Calculated properties

Q: What does rVV10 give for HfTiSe3Te (space group No. 156)?
A: The mean atomic volume is 25.4 Å3/atom.

Q: What does SCAN+rVV10 give for MgPb2SnS4 (space group No. 10) (ε_[100] = -1.2%, uniaxial)?
A: The mean atomic volume is 23.4 Å3/atom.

Task: estimate the HSE06+D3 result for HfCl2IBr (space group Pc).
Answer: mean atomic volume 34.7 Å3/atom

Q: What does PBEsol give for Hf3SiC (space group No. 221)?
A: The mean atomic volume is 16.7 Å3/atom.

Task: estimate the HSE06 result for NaZnSO4F (space group No. 15).
Answer: mean atomic volume 11.8 Å3/atom

Q: What does TM give for SrPt3Ga2 (space group No. 191)?
A: The mean atomic volume is 18.1 Å3/atom.

Task: estimate the HISS result for WAu5 (space group No. 10) (remark: doubtful: the cells may be in different spin or electronic states, so their differences needn't come from the stated change).
Answer: mean atomic volume 17.0 Å3/atom

Q: What does MS0 give for KIrS2 (space group No. 160) (ε_[0001] = +1.5%, uniaxial)?
A: The mean atomic volume is 20.3 Å3/atom.

Q: What does r2SCAN give for Y2HfIn3 (space group No. 123)?
A: The mean atomic volume is 24.4 Å3/atom.

Task: estimate the r2SCAN result for BaAs2Sb (space group No. 12).
Answer: mean atomic volume 31.1 Å3/atom

Q: What does r2SCAN give for Zn2CdS2Se (space group No. 156)?
A: The mean atomic volume is 18.4 Å3/atom.

Q: What does r2SCAN give for Au2Ga2Te3Se (space group No. 5)?
A: The mean atomic volume is 28.7 Å3/atom.

Q: What does PET-MAD-S 1.6 (machine-learned potential) give for MgGa2GeN4 (space group No. 25)?
A: The mean atomic volume is 11.6 Å3/atom.

Task: estimate the PBEsol result for YNiHgGe2 (space group No. 119).
Answer: mean atomic volume 18.2 Å3/atom

Q: What does PET-OMAD-S (machine-learned potential) give for ordered Mg0.2Cd0.8Se (space group No. 160) ((0001) plane strained biaxially by +1.2%)?
A: The mean atomic volume is 28.1 Å3/atom.

Q: What does PET-MAD-S 1.6 (machine-learned potential) give for Mg2PbSnS4 (space group No. 10)?
A: The mean atomic volume is 21.7 Å3/atom.

Q: What does PBEsol give for ScInAlN3 (space group No. 156) ((0001) plane strained biaxially by +1%)?
A: The mean atomic volume is 10.9 Å3/atom.

Task: estimate the r2SCAN result for RuAl4 (space group P-6m2).
Answer: mean atomic volume 15.2 Å3/atom

Q: What does r2SCAN+D3(BJ) give for HfZr2Se3S3 (space group No. 1)?
A: The mean atomic volume is 24.1 Å3/atom.

Task: estimate the HSE06 result for Mo2Ta2C3 (space group No. 12).
Answer: mean atomic volume 11.8 Å3/atom

Measurements on Nb3Ga2 (P4/mbm) find a volume of 16.77 Å³/atom (diffraction).
Task: estimate the SOGGA result for Nb3Ga2 (space group No. 127).
Answer: mean atomic volume 16.3 Å3/atom

Experiment gives unstrained CaMoO4 (I41/a) a volume of 12.99 Å³/atom (298 K, diffraction).
Task: estimate the MACE-MPA-0 (machine-learned potential) result for scheelite-type CaMoO4 (space group I41/a) (-0.5% biaxial strain in the (110) plane).
Answer: mean atomic volume 13.7 Å3/atom

Task: estimate the LDA result for YRu2P2 (space group No. 139).
Answer: mean atomic volume 15.0 Å3/atom

Measurements on Sb (R-3m) find a volume of 30.14 Å³/atom (diffraction).
Task: estimate the optB88-vdW result for Sb (space group No. 12).
Answer: mean atomic volume 34.2 Å3/atom

Task: estimate the PBEsol result for LiAg3TiSe4 (space group No. 215).
Answer: mean atomic volume 24.4 Å3/atom

Task: estimate the PET-OMat-S (machine-learned potential) result for Ba3MoO6 (space group No. 148).
Answer: mean atomic volume 19.0 Å3/atom

Q: What does PBEsol give for LaCr2Si2C (space group No. 123) (ε_[001] = -0.5%, uniaxial)?
A: The mean atomic volume is 14.1 Å3/atom.

Experiment gives TiAg (P4/mmm) a volume of 17.17 Å³/atom (diffraction).
Task: estimate the TM result for B11 TiAg (space group No. 129).
Answer: mean atomic volume 16.9 Å3/atom

Q: What does PBEsol give for GaAlNAs (space group No. 160)?
A: The mean atomic volume is 16.3 Å3/atom.

Q: What does optB88-vdW give for ScMoN3 (space group No. 40)?
A: The mean atomic volume is 13.2 Å3/atom.

Q: What does r2SCAN give for Al2Co (space group P4/mmm)?
A: The mean atomic volume is 14.6 Å3/atom.

Q: What does PET-OMAD-S (machine-learned potential) give for V8Pd (space group No. 139)?
A: The mean atomic volume is 13.1 Å3/atom.